* SrMgSb (space group I4/mmm), at 2 GPa: r2SCAN (remark: without LO-TO splitting) maximum zone-center phonon frequency (no LO-TO splitting) 240 1/cm
* Cu$_{3}$Zr$_{2}$ (space group P4/nmm): PBEsol calculated band-gap energy 0.00 eV
* VO$_{2}$ (vanadium dioxide) (space group P6$_{3}$mc): r2SCAN+D3(BJ) mean atomic volume 10.7 A^3/atom [observed: VO2 (P21/c): volume = 9.84 Å³/atom (diffraction)]
* Cd$_{2}$MgSe$_{2}$Te (space group Cm): r2SCAN mean atomic volume 30.3 A^3/atom
* V2IrC (space group R3m): PBEsol lowest zone-centre optic mode frequency (negative when imaginary) 117.3 1/cm, phonon-limited in-plane resistivity ρ$_{ab}$ at 300 K 17.76 μΩ cm, c-axis ρ$_{e}$-ph at 300 K 34.03 μΩ cm, λ$_{e}$-ph 0.311, 300 K electron mean free path 6.840 nm
* Sc3CoNiZn (space group I4/mmm): PBEsol bulk modulus K 107 GPa
* AlB$_{2}$N$_{2}$P (space group I$\bar{4}$m2), under an applied pressure of 20 GPa: PBEsol lowest zone-centre optic mode frequency (negative when imaginary) 266.9 1/cm, directionally averaged lattice thermal conductivity κ$_{L}$ at 300 K 177.7 W/m·K, lattice thermal conductivity κ$_{⊥}$ (normal to c) at 300 K 196.4 W/m·K, average lattice thermal conductivity of the isotopically pure crystal at 300 K 184.9 W/m·K
* LuScCu2O2Se2 (space group P4mm): PBEsol+U+D3(BJ)-ATM polycrystalline shear modulus in the Voigt-Reuss-Hill approximation 44.71 GPa, Hill-averaged Young's modulus 117.5 GPa, C$_{11}$ 208.4 GPa, C$_{12}$ 70.14 GPa, C$_{13}$ 66.73 GPa
* In$_{2}$Sc$_{3}$Y$_{2}$N$_{7}$ (space group R3m): vdW-DF3-opt2 calculated band-gap energy 0.66 eV
* Pt$_{2}$NaSe$_{3}$ (space group R$\bar{3}$m): r2SCAN+SOC heat of formation -0.64 eV/atom
* ordered In$_{0.5}$Ga$_{0.5}$BAs$_{2}$ (space group Amm2), at the lattice parameters of InGaB$_{2}$P$_{4}$: HSE06 (remark: doubtful) calculated band-gap energy 0.33 eV
* VInCaF$_{6}$ (space group P312): PBEsol mean atomic volume 17.4 A^3/atom
* CdK$_{2}$F$_{6}$ (space group Fm$\bar{3}$m), at the lattice parameters of Rb$_{2}$CdF$_{6}$: MGGAC (remark: doubtful: a missing or small moment may come from starting with too little spin, or none) N(E) within ~0.2 eV of E$_{F}$ 0.993 states/eV per atom
* Rb2MnCl4Br2 (space group I4/mmm), on the lattice of K2MnCl4Br2: HSE06 mean NN distance 2.597 Å, average nearest-neighbor distance at the 12-coordinate Rb site 3.565 Å
* Ir$_{5}$Re (space group Cmmm), (001) in-plane biaxial strain of -1.5%: r2SCAN+SOC N(E) within ~0.2 eV of E$_{F}$ 0.729 states/eV per atom, energy relative to the unstrained structure 14.27 meV per atom, ⟨σ$_{∥}$⟩ (tension positive) -10.94 GPa
* Zn$_{2}$MgSrF$_{8}$ (space group Cmmm): optB86b-vdW (remark: doubtful: it includes the strain energy of another functional's geometry) heat of formation -3.09 eV/atom
* SnCaTe$_{2}$ (space group P4/mmm): r2SCAN calculated band-gap energy 0.45 eV
* ordered In$_{0.25}$Ga$_{0.75}$P$_{0.75}$Sb$_{0.25}$ (space group P3m1): PBEsol bulk modulus K 68 GPa
* InMoO$_{4}$ (space group Cmmm): HSE06 (remark: doubtful: differences from other cells or methods may come from unequal k-meshes, smearings or other settings) largest atomic spin magnetic moment 0.621 Bohr magnetons
* FeTe$_{5}$ (space group C2/m): HSE06 (remark: doubtful) net magnetic moment μ 0.00 Bohr magnetons per atom
* ZnO (space group I4cm), -4.5% biaxial strain in the (110) plane: PBEsol energy relative to the unstrained structure 40.93 meV per atom, ⟨σ$_{∥}$⟩ (tension positive) -10.47 GPa
* MgV$_{2}$O$_{6}$ (magnesium metavanadate) (space group C2/m): PET-OMat-S (machine-learned potential) lowest zone-centre optic mode frequency (negative when imaginary) 91.69 1/cm
* CdAg$_{2}$GeS$_{2}$Te$_{2}$ (space group Fmm2): LDA N(E) within ~0.2 eV of E$_{F}$ 0.076 states/eV per atom
* CuMn$_{3}$Ni$_{4}$ (space group Fmm2): PET-OMat-S (machine-learned potential) bulk modulus K 106 GPa